Calculated properties

When W₅Ni in Cmmm, #65 (under 7.5 GPa pressure) is calculated with PBEsol, the atomic volume is 15 Å3/atom. When MgCd₂S₃ in P6₃mc, #186 (-1% biaxial strain parallel to (101̄0)) is calculated with LDA, the atomic volume is 24 Å3/atom. When GdS in Fm3̄m, #225 (-1.5% biaxial strain parallel to (112̄0)) is calculated with SevenNet-0 (machine-learned potential), the atomic volume is 22 Å3/atom. When Cs2HfCdBr6 in P-3m1 is calculated with PBEsol, the atomic volume is 33 Å3/atom. When Mg2Cd2SeTe3 in C2 is calculated with PBEsol, the atomic volume is 32 Å3/atom. When ordered W₀.₅Mo₀.₅S₂ in Pmma, #51 (under 3 GPa pressure) is calculated with PBE+D3(BJ), the atomic volume is 17 Å3/atom. We ran LDA on HfTa₃Si₄ in Pmma, #51 and found that its atomic volume is 16 Å3/atom. When marcasite-type RuSb₂ (+2% biaxial strain parallel to (001)) is calculated with TPSS, the atomic volume is 22 Å3/atom. Measurements on unstrained RuSb2 (Pnnm) find a volume of 21.05 Å³/atom (diffraction).